Calculated properties

When rhombohedral CrGaB$_2$O$_6$ in R-3 (uniaxial [0001] strain of +2.25%, laterally clamped) is calculated with HSE06 hybrid DFT, the largest atomic spin magnetic moment is 2.889 μB.

We ran DFT (PBEsol) on trigonal Mn$_2$N in P-31m (parallel magnetic moments) and found that its lattice constant a is 4.708 Å, its lattice constant c is 4.332 Å, its ρ$_{calc}$ is 7.422 g/cm³ and its average nearest-neighbour interatomic distance is 1.908 Å. In the lab, Mn2N (phase not stated) shows a density of 6.51 g/cm³ (X-ray).

We ran r2SCAN+rVV10 on orthorhombic V$_6$MnCo in Cmmm (atomic ordering with P4/mmm symmetry) and found that its DOS within ~0.4 eV of E$_F$ is 0.828 states/eV per atom.

When trigonal Fe$_2$Ni in P-3m1 (ε$_{biax}$ = -3% in the (11-20) plane) is calculated with r2SCAN meta-GGA, the net magnetic moment μ is 2.01 μB per atom.

When tetragonal La$_2$NiSnO$_6$ in P4/mmm (under an applied pressure of 6 GPa) is calculated with DFT (PBEsol), the net magnetic moment μ is 0.05 μB per atom.

We ran LDA+SOC on trigonal YFeI in P-3m1 and found that its DOS within ~0.2 eV of E$_F$ is 0.641 states/eV per atom, its largest atomic spin magnetic moment is 1.106 μB and its maximum magnitude of the site-projected orbital moment is 0.012 μB.

We ran DFT (PBEsol) on CoNi4 in I4/mmm (on the lattice of RhNi4) and found that its net magnetic moment μ is 0.85 μB per atom.

When triclinic AsSI in P-1 is calculated with rVV10, the E$_f$ is -0.41 eV per atom.

When trigonal Y$_3$Zn$_2$Ga in P-3m1 (ε$_{biax}$ = +1.6% in the (0001) plane) is calculated with r2SCAN meta-GGA, the out-of-plane strain normal to (0001) is -0.626 %.

When monoclinic C$_5$H$_5$FBrN in P2$_1$/m (under an applied pressure of 1.5 GPa) is calculated with rVV10, the harmonic average of the effective mass of holes over crystal directions is 1.934 m_0.

We ran HSE06 hybrid DFT on MgScAlTe4 in I-4 and found that its CBM effective mass is 0.50 m_0.

When monoclinic ScAlO$_3$ in P2$_1$/m is calculated with GAM, the CBM effective mass is 3.53 m_0.

When Nb4W2CoPt in R-3m is calculated with r2SCAN+rVV10, the computed bandgap energy is 0.00 eV.

We ran HSE06 hybrid DFT on monoclinic Mg$_3$Si$_2$GeP$_6$ in C2 (remark: doubtful: it includes the strain energy of another functional's geometry) and found that its E$_f$ is -0.38 eV per atom.

When tetragonal BaYSe$_2$Cl in P4/mmm is calculated with mBEEF, the CBM effective mass is 0.44 m_0.

We ran EAM (force field) on monoclinic WMo$_3$ in P2/m (uniaxial [001] strain of +1.5%, laterally clamped) and found that its ΔE vs. the undeformed cell is 5.053 meV per atom and its stress along the uniaxial loading direction (positive for tension) is 6.755 GPa.

We ran r2SCAN meta-GGA on TlI-type SnS and found that its largest Sn–ligand distance in the first coordination shell is 2.908 Å.

We ran DFT-LDA on MnFe3PdNi5 in Pmm2 and found that its net magnetic moment μ is 1.22 μB per atom.

We ran r2SCAN meta-GGA on trigonal MoCr$_3$Al$_2$C$_2$ in P3m1 (ε$_{biax}$ = +0.5% in the (10-10) plane) and found that its DOS within ~0.2 eV of E$_F$ is 0.687 states/eV per atom, its ΔE vs. the undeformed cell is 0.803 meV per atom and its mean in-plane stress σ$_∥$ (positive = tensile) is 2.179 GPa.

When monoclinic C$_6$H$_{10}$Br$_2$N$_2$Pt in P2$_1$/c is calculated with HSE06+D3, the computed E$_g$^dir is 3.997 eV and the harmonic average of the effective mass of holes over crystal directions is 4.195 m_0.

We ran DFT (PBEsol) on rhombohedral Y$_5$P in R-3m and found that its lowest zone-center optical phonon frequency (negative if imaginary) is 39.14 cm⁻¹.

When Y4AsP2Sb in Imma (Imma order with 62% unlike pairs) is calculated with r2SCAN-L (remark: doubtful: it includes the strain energy of another functional's geometry), the E$_f$ is -1.59 eV per atom.

We ran r2SCAN meta-GGA on Cu2MnSiS3Se in Cm (at 7.5 GPa) and found that its cell volume per atom is 17.6 Å³/atom.

We ran HSE06 hybrid DFT on tetragonal ZrNi$_4$Zn$_2$Ge in P4/mmm (remark: without LO-TO splitting) and found that its highest optical phonon frequency at Γ is 249 cm⁻¹.

We ran DFT (PBEsol) on cubic Pt$_6$GaSn in Fm-3m and found that its DOS within ~0.2 eV of E$_F$ is 0.496 states/eV per atom.

When Fe3Ni2 in R-3m is calculated with r2SCAN meta-GGA, the net magnetic moment μ is 1.97 μB per atom. In the lab, Fe0.6Ni0.4 (alloy, Fm-3m) shows a saturation moment per atom of 1.8 μB (experimental value quoted from Swartzendruber et al.).

When Rb2AgTlF6 in C2/m (+2% uniaxial strain along [100]) is calculated with HSE06 hybrid DFT, the computed E$_g$^dir is 2.654 eV, the ΔE vs. the undeformed cell is 0.542 meV per atom and the stress along the uniaxial loading direction (positive for tension) is 0.571 GPa.

We ran SevenNet-l3i5 (machine-learned potential) on monoclinic MgCu$_2$ZnO$_4$ in C2 and found that its E$_f$ is -1.20 eV per atom.

We ran r2SCAN+D3(BJ) on C8H12S4 in P-1 and found that its cell volume per atom is 11.0 Å³/atom.

We ran PET-OMat-S (machine-learned potential) on Cd2BiSbO6 in R-3 and found that its bulk modulus B is 120 GPa.

We ran PBEsol+DMFT on tetragonal TiAu$_4$Zn$_3$ in P4/mmm and found that its largest local d moment surviving at long times in the paramagnet is 0.344 μB, its largest unscreened (instantaneous) d-shell local moment is 1.710 μB and its m*/m$_{band}$ is 1.194.

We ran r2SCAN meta-GGA on cubic TiRh$_3$ in Pm-3m (shear strain of +3.6% between the [110] and [001] directions) and found that its average nearest-neighbour interatomic distance is 2.670 Å, its shortest Rh–X distance (X in the first shell) is 2.670 Å and its largest Rh–ligand distance in the first coordination shell is 2.739 Å.